1. GaTi2V2S8 in Imm2, #44: r2SCAN meta-GGA volume per atom 18.8 Å³/atom
2. BaAt3 in P2_1/m, #11: r2SCAN+rVV10 volume per atom 46.6 Å³/atom
3. YCoZn in Pnma: r2SCAN meta-GGA volume per atom 18.0 Å³/atom
4. A-site-ordered perovskite TbCu3Fe4O12: r2SCAN+U volume per atom 10.0 Å³/atom [expt.: volume 9.81 Å³/atom (300 K, diffraction)]
5. Ti2CrRh9 in P4/mmm, #123: r2SCAN meta-GGA volume per atom 13.8 Å³/atom
6. Tl3Cu2CdF9 in P-3m1, #164: r2SCAN meta-GGA volume per atom 14.7 Å³/atom
7. PdAuSn2 in P-3m1, #164: r2SCAN meta-GGA volume per atom 21.3 Å³/atom
8. La2Pt4Al5 in Fmmm, #69: r2SCAN meta-GGA volume per atom 19.4 Å³/atom
9. NpSb in P4/mmm, #123: r2SCAN+rVV10 volume per atom 27.5 Å³/atom [expt.: NpSb (Fm-3m): volume 30.58 Å³/atom (diffraction)]
10. Sr5Ni2Zn5 in C2/m: r2SCAN meta-GGA volume per atom 26.7 Å³/atom
11. BaCu2BiSb in P4/nmm, #129: r2SCAN+rVV10 volume per atom 24.2 Å³/atom
12. HfAu2Zn in P6_3/mmc, #194: r2SCAN meta-GGA volume per atom 18.0 Å³/atom
13. CaLaAg2 in Fm-3m, #225: r2SCAN meta-GGA volume per atom 26.3 Å³/atom
14. Mn6Ga2C in P4/mmm, #123: r2SCAN meta-GGA volume per atom 13.3 Å³/atom
15. MgZr2As2 in P4/mbm, #127: r2SCAN meta-GGA volume per atom 19.4 Å³/atom
16. ScNiPtGa in P-3m1, #164: r2SCAN meta-GGA volume per atom 15.7 Å³/atom